First-principles data

## HfZrS3Te, nanosheet
DFT-LDA results
remark: doubtful
ionization potential (IP): 5.32 eV

## TiRuO4 (010) surface (space group #65), 10.0 Å thick
DFT (r2SCAN) results
net magnetic moment μ: 0.33 μB per atom

## Fe2S3 (space group #167), neutral H interstitial, 30-atom supercell
DFT (PBE) results
DOS within ~0.4 eV of E_F: 0.660 states/eV per atom
spin polarisation in the vicinity of the Fermi level: -3.30 %
net spin magnetic moment per cell: 0.784 μB
maximum site-projected spin moment: 0.689 μB

## GeP (space group #12)
PBE+D3(BJ) results
calculated smallest direct gap: 0.351 eV
lab value: band gap 0.9 eV

## AlFeCoNi (space group #139)
revPBE results
DOS within ~0.4 eV of E_F: 0.707 states/eV per atom
spin polarisation in the vicinity of the Fermi level: -40.53 %
maximum site-projected spin moment: 2.807 μB

## YSc5N6 (space group #164), neutral missing N atom (site 3 of 3), 36-atom supercell
DFT (r2SCAN) results
DOS within ~0.4 eV of E_F: 0.098 states/eV per atom

## Na2LiCo3O6 (space group #12)
DFT (PBE) results
remark: doubtful
direction-averaged optical dielectric constant: 8.018
direction-averaged n(0): 2.832

## CdSb (001) surface (space group #61), 8.7 Å thick
DFT (PBEsol) results
electron affinity (EA): 3.82 eV

## GaAl3B2N6 (space group Cm), neutral Ga-on-Al antisite (site 1 of 3), 36-atom cell, from the pure elements
DFT (r2SCAN) results
remark: doubtful: it includes the strain energy of another functional's geometry
E_f: 2.00 eV

## Ta2NbAl9 (space group #69)
DFT (PBE) results
DOS within ~0.4 eV of E_F: 0.180 states/eV per atom

## TlGaGe2Te2 (space group #160), nanosheet, layer count 1
hybrid DFT (HSE06) results
remark: doubtful
electron affinity (EA): 4.44 eV

## HfZrSn2S8 (space group #12)
PW91 results
remark: doubtful: it includes the strain energy of another functional's geometry
ZrSnS4–HfSnS4 mixing energy (Imma endmembers as reference): -0.048 meV/atom

## NbSiC2 (space group P63mc)
DFT (PBEsol) results
DOS within ~0.2 eV of E_F: 0.428 states/eV per atom

## ScGe2SbTe5 (space group #156), neutral antisite Te on the Ge sublattice (site 1 of 2), 36-atom supercell
DFT-LDA results
remark: doubtful: the moment doesn't fit the electron count, so bands are partly filled on this k-mesh
net spin magnetic moment per cell: 1.324 μB
maximum site-projected spin moment: 0.474 μB

## WMoCo6 (space group #187)
SevenNet-l3i5 (machine-learned potential) results
G_H: 85.49 GPa
E_VRH: 230.7 GPa
elastic tensor component C11: 377.0 GPa
elastic tensor component C12: 207.1 GPa
elastic tensor component C13: 168.4 GPa
elastic tensor component C33: 453.9 GPa

## Zn2SSe (11-20) surface (space group #160), 5.8 Å thick
HSE06@PBE results
calculated energy band gap: 3.16 eV

## In3AsSb2 (space group #119), neutral missing In atom (next to 4 Sb), 30 atoms per supercell, pure elements as reference
SevenNet-l3i5 (machine-learned potential) results
E_f: 0.89 eV

## MgCd2O3 (space group Cm)
mBJ results
calculated energy band gap: 2.17 eV

## OsCoSb4 (space group #10)
PET-OMat-S (machine-learned potential) results
formation energy: -0.07 eV/atom

## ZrGe3O8 (space group #71)
HSE06@PBE results
calculated largest gap near E_F: 3.371 eV
calculated ε(lowest unoccupied) − ε(highest occupied): 3.371 eV

## Sn4S3O5 (space group #1)
MACE-MPA-0+D3(BJ) (machine-learned potential) results
bulk modulus K: 75 GPa

## Mg2CdIn2SiO8 (space group #8)
DFT (PBE) results
m_e*: 0.26 m_e

## C54 TiGe2 (010) surface (space group #70), 8.5 Å thick
r²SCAN+rVV10 results
remark: doubtful: it includes the strain energy of another functional's geometry
surface energy: 1.58 J/m^2

## CuNbO3 (space group #12)
DFT (PBE) results
atomic volume: 15.7 Å3/atom